DFT results

crystal  symmetry  system  theory  remark  result  measured
Zn<sub>5</sub>Cd<sub>2</sub>S<sub>5</sub>Te<sub>2</sub>  R3m, rhombohedral  -  r2SCAN+SOC  -  formation energy from the elements -0.76 eV/atom  -
SnCaSeTe  Pmm2, orthorhombic  fixed SrSnSeTe cell  HSE06  -  calculated energy gap 0.74 eV  -
Fe<sub>2</sub>Mn<sub>3</sub>  P4/mmm, tetragonal  -  OFR2  doubtful  net magnetic moment μ 1.42 μ_B/atom  -
AlGaBeTe<sub>4</sub>  I-4, tetragonal  (001) plane strained biaxially by +0.8%  HISS+SOC  -  frequency of the lowest Γ-point optical mode (negative values denote imaginary frequencies) 75.56 cm-1  -
Pt5Au  P4/mmm  -  optB88-vdW  -  near-Fermi-level density of states (DOS, window half-width ≈ 0.2 eV) 1.585 states/eV per atom  -
InP  P-6m2, hexagonal  -  PET-OMAD-S (machine-learned potential)  -  volume 21.1 Å^3/atom  InP (F-43m): volume = 25.03 Å³/atom (diffraction)
CuPtF6  R-3  -  SevenNet-0 (machine-learned potential)  -  volume 13.0 Å^3/atom  CuPtF6 (P-1): volume = 12.28 Å³/atom (diffraction)
ordered Cd<sub>0.5</sub>Zn<sub>0.5</sub>S<sub>0.25</sub>Te<sub>0.25</sub>Se<sub>0.5</sub>  Amm2, orthorhombic  -  r2SCAN  -  direction-averaged hole mass m<sub>h</sub> (harmonic mean) 0.260 mₑ; highest Γ-point phonon frequency of the simulation cell 268.6 cm-1; Cd<sub>2</sub>Zn<sub>2</sub>STe<sub>3</sub>–Cd<sub>2</sub>Zn<sub>2</sub>SSe<sub>3</sub> mixing energy (Amm2 endmembers as reference) 14.87 meV atom⁻¹  -
HfSrO<sub>3</sub>  Imma, orthorhombic  -  G0W0+BSE  -  E<sub>b</sub> (lowest direct exciton) 0.527 eV; real part of the complex refractive index at 589 nm with excitonic effects 2.092  -
CuAl<sub>2</sub>Co  P4/mmm, tetragonal  -  PBEsol+DMFT  -  largest long-lived d-shell local moment in the paramagnetic state 0.291 Bohr magnetons; largest instantaneous d-shell moment m<sub>inst</sub> 1.322 Bohr magnetons; quasiparticle mass renormalisation 1.499  -
La<sub>2</sub>Sr<sub>3</sub>O<sub>5</sub>Te  P4/mmm, tetragonal  -  evGW0@PBEsol  -  calculated energy gap 1.97 eV  -
Pt<sub>3</sub>Fe<sub>2</sub>Mn  P4/mmm, tetragonal  -  HSE03  not the ground state  net magnetic moment μ 2.10 μ_B/atom  -
NiPdGe  P4/nmm, tetragonal  under uniaxial strain of +1.5% in the [110] direction  r2SCAN  -  frequency of the lowest Γ-point optical mode (negative values denote imaginary frequencies) 94.34 cm-1  -
InB3PSb3  Pmm2  -  HSE06  -  frequency of the lowest Γ-point optical mode (negative values denote imaginary frequencies) 25.72 cm-1  -
GaInS<sub>3</sub>  P2<sub>1</sub>/m, monoclinic  -  optB88-vdW  doubtful: it includes the strain energy of another functional's geometry  formation energy from the elements -0.72 eV/atom  -
SnGaCuTe<sub>4</sub>  I-4, tetragonal  -  MACE-MPA-0 (machine-learned potential)  -  isotropic shear modulus μ (Hill approximation) 15.11 GPa; E<sub>Hill</sub> 38.42 GPa; elastic modulus C<sub>11</sub> 38.79 GPa; elastic modulus C<sub>12</sub> 21.97 GPa; elastic modulus C<sub>13</sub> 22.33 GPa; elastic modulus C<sub>33</sub> 41.45 GPa  -